GeSb2Te4, sheet, +1% biaxial strain in its plane
functional: r²SCAN
remark: doubtful
IP: 4.75 eV

Nb4FeC3 [P63/mmc]
functional: PBE
highest spin moment of any atom: 1.970 μ_B

4H-SiC [P63mc], +2.4% biaxial strain in the (0001) plane
functional: WC
energy difference ΔE with respect to the unstrained lattice: 20.00 meV/atom
mean in-plane stress σ$_{∥}$ (positive = tensile): 13.02 GPa

ZnWO4 [I41/a]
functional: rVV10
remark: doubtful
density: 7.425 g cm⁻³
lattice parameter c: 11.84 Å
observed: ZnWO4 (P2/c): density = 7.87 g/cm³

Ga$_{4}$Se$_{3}$S [P3m1, trigonal], +1% biaxial strain in the (0001) plane
functional: HSEsol
calculated minimum direct energy gap: 1.432 eV

Cu$_{2}$InAlO$_{4}$ [P2/m, monoclinic]
functional: PBEsol
bulk elastic modulus: 155 GPa

ScNbO$_{4}$ [P$\bar{4}$m2, tetragonal]
functional: GW (G₀W₀@PBE)
calculated minimum direct energy gap: 3.191 eV
observed: ScNbO4 (monoclinic wolframite-type, P2/c): band gap = 4.8 eV (powder, UV-vis diffuse reflectance)

wurtzite CdS
functional: PBEsol
Hill-averaged shear modulus G$_{H}$: 17.49 GPa
modulus of elasticity (Hill average): 47.98 GPa
c$_{11}$: 86.93 GPa
c$_{12}$: 53.30 GPa
c$_{13}$: 45.84 GPa
observed: shear modulus = 15 GPa (hexagonal, polycrystal, 293 K), Young's modulus = 45 GPa, C11 = 84.31 GPa (B4 (α-ZnS type), 300 K), C12 = 52.1 GPa (hexagonal (6mm), single crystal), C13 = 51 GPa

YSc$_{3}$InN$_{5}$ [Cmcm, orthorhombic]
functional: r2SCAN+rVV10
remark: doubtful: it includes the strain energy of another functional's geometry
enthalpy of formation: -1.73 eV per atom

CdCl$_{2}$ [Pnnm, orthorhombic], on the lattice of CaCl2
functional: PBEsol
average nearest-neighbor distance ⟨d$_{NN}$⟩: 2.674 Å
⟨d⟩ from the Cd site to its 6 NNs: 2.703 Å

TlNaF$_{2}$ [R$\bar{3}$m, rhombohedral]
functional: SevenNet-0+D3(BJ) (machine-learned potential)
lowest zone-center optical phonon frequency (negative if imaginary): 59.66 cm⁻¹

NbTi3Si4 [Pmmm], +1% biaxial strain in the (001) plane
functional: PBEsol
calculated band gap: 0.00 eV